First-principles data

According to vdW-DF-cx, La6Pd12PtZn4 (Im-3m) (far pair) has a DOS within ~0.4 eV of E_F of 0.396 states/eV per atom.
According to r²SCAN+rVV10, a nanosheet of AlGeTe3 (Cmc2_1) (1 layer thick) has a ⟨d_NN⟩ of 2.655 Å, a thickness d from the bottommost to the topmost atom of 8.065 Å, a lattice parameter a of 3.983 Å and a b of 6.946 Å.
At the HSE level, the (101) surface of Rh5Cu (P4/mmm) (5.2 Å film) shows an E_vac − E_F of 4.80 eV.
According to r²SCAN, CrW5 (C2/m) has a DOS within ~0.2 eV of E_F of 0.459 states/eV per atom.
At the r²SCAN level, N5Nb3Ti2(001) surface (C2/m) (slab thickness = 4.8 Å) shows a specific surface energy of 2.12 J/m².
At the HSE level, nitrogen at the carbon position (site 2 of 7) in C7Hf5NbTi (Cm) (site fraction 1/21) shows a DOS within ~0.4 eV of E_F of 0.151 states/eV per atom.
According to GGA-PBEsol, neutral antisite nickel on the platinum sublattice (5-fold site) in Ca2Ge4NiPt3 (P-4m2) (30-atom supercell) has a DOS within ~0.4 eV of E_F of 0.507 states/eV per atom.
According to r²SCAN, rhodium at the tin position in strontium stannate (SrSnO3) (Imma) (with 25% rhodium) has a net spin magnetisation per cell of 1 μ_B and a largest atomic spin magnetic moment of 0.573 μ_B.
At the r²SCAN+rVV10 level, MnFeCo2As2 (Pmc21) shows a magnetization M of 1.17 μB/atom.
According to GGA-PBEsol, a neutral lanthanum monovacancy in La2O6W (P2_1/c) (pure-element reservoirs, 36-atom supercell) has a ΔE_f of 12.71 eV.
At the r²SCAN level, a (100) film of CaRuP (about 12 Å thick (on the ordered crystal's own axes), with Sr for the outermost Ca) shows a calculated band gap of 0.00 eV.
According to HSE, Pb3S2Te(010) surface (C2/c) (slab thickness = 19.5 Å) has a calculated min. direct gap of 0.786 eV.
At the HSE level, Mo3V3W2(100) surface (Immm) (slab thickness = 7.7 Å) shows an E_vac − E_F of 3.90 eV.
According to GGA-PBEsol, MgSeTe3Zn3 (Pmm2) has a bulk modulus B_0 of 49 GPa.
According to HSE, a neutral Li interstitial in MgZn3SSe3 (P3m1) (32-atom cell, from the pure elements) (remark: doubtful: it includes the strain energy of another functional's geometry) has a ΔE_f of 1.07 eV.
At the r²SCAN level, a neutral helium interstitial in CoSiTa4 (P4/mcc) (pure-element reservoirs, 24-atom supercell) shows a ΔE_f of 3.92 eV.
At the HSE level, B2 CaPd(110) surface (slab thickness = 9.8 Å) shows an E_vac − E_F of 3.00 eV.
At the r²SCAN+D3(BJ) level, a nanosheet of Hf3Se6Te2Zr (Cm) (2 monolayers) shows a cleavage energy of 0.35 J/m².
At the PET-OMAD-S (machine-learned potential) level, AsAuBi2 (R3m) shows an enthalpy of formation of 0.08 eV per atom.
According to DFT-LDA, the (100) surface of Ca2HfO4 (Pbam) (5.7 Å film) has an IP of 5.40 eV.
According to HSE, Al5Fe4Ni (P4/mmm) has a DOS within ~0.2 eV of E_F of 0.273 states/eV per atom, a spin polarization around the Fermi energy of -25.24 % and a largest atomic spin magnetic moment of 2.468 μ_B.
At the GGA-PBEsol level, the (010) surface of V3Se4 (C2/m) (5.0 Å film) (remark: not the ground state) shows a magnetization M of 0.23 μB/atom.
At the r²SCAN level, Ag2CdGeSeTe3(010) surface (Cm) (slab thickness = 13.3 Å) shows a specific surface energy of 0.37 J/m².
According to HSE, a neutral arsenic monovacancy in As2Ga4NP (Amm2) (pure-element reservoirs, 32-atom supercell) (remark: doubtful: it includes the strain energy of another functional's geometry) has a ΔE_f of 2.21 eV.
At the rVV10 level, sulfur at the bromine position (site 2 of 2) in Br6FeZr (C2/m) (site fraction 1/24) (remark: doubtful: the run may have ended in a false, metastable or unconverged electronic or spin state) shows a largest atomic spin magnetic moment of 3.463 μ_B.
According to HSE, TaRh2Ni (P4/mmm) has a DOS within ~0.4 eV of E_F of 0.540 states/eV per atom.
At the TM level, arsenic at the antimony position (site 1 of 2) in AlIn6P5Sb2 (P1) (site fraction 1/4) (remark: doubtful: it includes the strain energy of another functional's geometry) shows a substitution energy E_sub of -0.48 eV.
According to GGA-PBEsol, the (010) surface of HgZn4Te5 (Imm2) (10.9 Å film) has a specific surface energy of 0.33 J/m².
According to DFT-LDA, UNi4Zn (F-43m) has a DOS within ~0.4 eV of E_F of 1.314 states/eV per atom.
Experimentally, GeS (Pnma) has an electron affinity of 4.11 eV (photoemission ionisation energy minus band gap). At the HSE06@PBE level, the (11-20) surface of germanium monosulfide (GeS) (R3m) (slab thickness = 5.6 Å) shows an electron affinity of 3.86 eV.
At the GGA-PBEsol level, AlAsGaN (P222_1) shows a DOS within ~0.4 eV of E_F of 0.174 states/eV per atom.
According to r²SCAN, Mn substituting for Cu in Ta2CuAl5 (P4/mmm) (1 in 4) has a DOS within ~0.4 eV of E_F of 0.469 states/eV per atom, a spin polarization around the Fermi energy of 16.11 %, a net spin magnetisation per cell of 2.582 μ_B and a largest atomic spin magnetic moment of 3.308 μ_B.